| compound | space group | case | functional | remark | result | expt. |
|---|---|---|---|---|---|---|
| ordered AlSe0.75S0.25 | P3m1 | - | PET-MAD-S 1.6+D3(BJ) (machine-learned potential) | - | bulk modulus K 39 GPa | - |
| Nb2S3Se | P-3m1 | P-3m1 order with 5% unlike pairs | PBE+D3(BJ) | - | crystal density 5.160 g/cm3; average nearest-neighbour interatomic distance 2.486 angstrom; unit-cell parameter a 3.333 angstrom; c-axis length 24.14 angstrom | - |
| Ti2HfPb3O9 | Pmm2 | - | revTPSS | doubtful | electron effective mass m* 1.22 mₑ | - |
| SnMoSe4 | - | 2D form | PBE+SOC | - | work function 5.4 eV | - |
| Ba3AsPO8 | R3m | +4.5% uniaxial strain along [0001], other dimensions held | PBEsol+D3 | - | hole conductivity effective mass (directional harmonic mean) 2.768 mₑ | - |
| Mg14SnSb | Amm2 | -2.4% biaxial strain in the (001) plane | GGA-PBEsol | - | theoretical energy band gap 0.0 eV | - |
| Zr4InAlC2 | P-6m2 | - | GGA-PBE | - | volume 18 Å³/atom | - |
| PbGeTi2O6 | P4/mmm | pressure: 10 GPa | GGA-PBEsol | - | unit-cell parameter a 3.823 angstrom; c-axis length 7.633 angstrom; crystal density 7.020 g/cm3; average nearest-neighbour interatomic distance 2.056 angstrom; distance from lead to the closest atom in its first coordination shell 2.703 angstrom; longest Pb–X distance (X = first-shell neighbor) 2.750 angstrom | - |
| tin selenide | - | 2D form, cell parameters taken from GeSe | rev-vdW-DF2 | - | ionization potential 4.3 eV | - |
| wurtzite lithium chloride | - | - | GGA-PBEsol | - | theoretical Eg (direct) 5.744 eV | LiCl (rock-salt, Fm-3m): band gap = 9.5 eV (approximate) |
| Sn2CdO5 | Cmcm | - | PBE0@PBE | - | theoretical energy band gap 2.5 eV | - |
| tin(IV) fluoride | I4/mmm | pressure: 2 GPa | PET-MAD-S 1.6+D3(BJ) (machine-learned potential) | - | volume 12 Å³/atom | SnF4 (I4/mmm) at ambient pressure: volume = 13.01 Å³/atom (diffraction) |
| Ti2RuHfO8 | C2/m | - | GGA-PBEsol | - | volume 11 Å³/atom | - |
| TaSiC2 | P3m1 | - | GGA-PBEsol | - | volume 12 Å³/atom | - |
| NbFeSb | F-43m | - | GGA-PBEsol | - | unit-cell parameter a 5.892 angstrom; crystal density 8.785 g/cm3; average nearest-neighbour interatomic distance 2.551 angstrom; distance from antimony to the closest atom in its first coordination shell 2.551 angstrom; longest Sb–X distance (X = first-shell neighbor) 2.551 angstrom | a = 5.95 Å (half-Heusler) |
| SnAg2Au | P-6m2 | - | GGA-PBEsol | - | Voigt–Reuss–Hill shear modulus 13.68 GPa; Hill-averaged Young's modulus 39.23 GPa; single-crystal elastic constant C11 122.2 GPa; single-crystal elastic constant C12 89.72 GPa; single-crystal elastic constant C13 79.43 GPa; single-crystal elastic constant C33 144.7 GPa | - |
| YBCO (YBa2Cu3O7) | - | +3% uniaxial strain along [100] | r²SCAN | - | longest Y–X distance (X = first-shell neighbor) 2.407 angstrom; average transverse strain -0.984 % | - |
| Zr2SnBaO6 | Pmm2 | - | r²SCAN | without LO-TO splitting | ω_max(Γ) 697 1/cm | - |
| InAu2 | P6_3/mmc | pressure: 10 GPa | r²SCAN | - | unit-cell parameter a 4.684 angstrom; c-axis length 5.617 angstrom; crystal density 15.83 g/cm3; average nearest-neighbour interatomic distance 2.739 angstrom | - |
| 2H-tungsten disulfide | - | -0.75% strain applied along the [11-20] axis | LAK | - | theoretical Eg (direct) 2.013 eV | unstrained WS2 (P63/mmc): smallest direct gap = 1.97 eV (spectroscopic ellipsometry) |
| ZnLi3 | Fm-3m | - | GGA-PBEsol | - | crystal density 2.265 g/cm3; average nearest-neighbour interatomic distance 2.738 angstrom; unit-cell parameter a 6.323 angstrom; mean bond length between the Zn site and its 8 nearest neighbours 2.738 angstrom | - |
| ordered Al0.5Ga1.5NP | P3m1 | ε_biax = +2.4% in the (0001) plane | r²SCAN | - | theoretical energy band gap 0.0 eV | - |
| Au2Ti | I4/mmm | ε_biax = +1.6% in the (001) plane | MACE-MPA-0 (machine-learned potential) | - | lowest zone-center optical phonon frequency (negative if imaginary) 107.1 1/cm | - |
| ScVMo2 | P2/m | - | PET-MAD-S 1.6 (machine-learned potential) | - | lowest zone-center optical phonon frequency (negative if imaginary) 150.6 1/cm | - |
| SnZnO2 | Pmm2 | - | PBE+D3(BJ) | - | unit-cell parameter a 5.519 angstrom; cell parameter along the b axis 5.540 angstrom; c-axis length 8.607 angstrom; crystal density 5.455 g/cm3; average nearest-neighbour interatomic distance 2.073 angstrom; distance from tin to the closest atom in its first coordination shell 2.232 angstrom | - |
| GaB5N4P2 | Amm2 | pressure: 2 GPa | MACE-MPA-0+D3(BJ) (machine-learned potential) | doubtful: it relaxed to a cell whose proportions differ from the given one's by over 8% | volume 11 Å³/atom | - |
| Sn2ScTaO6 | Fm-3m | at 10 GPa | GGA-PBEsol | - | hole conductivity effective mass (directional harmonic mean) 0.344 mₑ | - |
| wurtzite CdTe | P63mc | - | SevenNet-l3i5 (machine-learned potential) | without LO-TO splitting | ω_max(Γ) 133 1/cm | CdTe (F-43m): highest zone-centre phonon = 141 cm⁻¹ (Raman scattering) |
| AlInYN3 | P2_1 | applied [100]–[010] shear of +3.6% | GGA-PBE | - | E_strained − E_unstrained 3.877 meV/atom; shear stress 2.355 GPa | - |
| strontium aluminum niobate | P4/mmm | cell parameters taken from Sr2RuNbO6 | GGA-PBE | - | average nearest-neighbour interatomic distance 2.132 angstrom; mean bond length between the Al site and its 6 nearest neighbours 2.013 angstrom | - |
| V3TiO8 | Cm | ε_biax = -3.6% in the (001) plane | GGA-PBEsol | - | density of states within about 0.4 eV of the Fermi energy 0.397 states/eV per atom; spin polarisation in the vicinity of the Fermi level 80.08 %; maximum local spin moment 1.057 μ_B; E_strained − E_unstrained 30.93 meV/atom; average in-plane normal stress (+ tensile, − compressive) -11.52 GPa | - |
| ordered Sc0.875Al0.125N | C2/m | - | GGA-PBE | doubtful: it includes the strain energy of another functional's geometry | ΔHf -1.9 eV atom⁻¹ | - |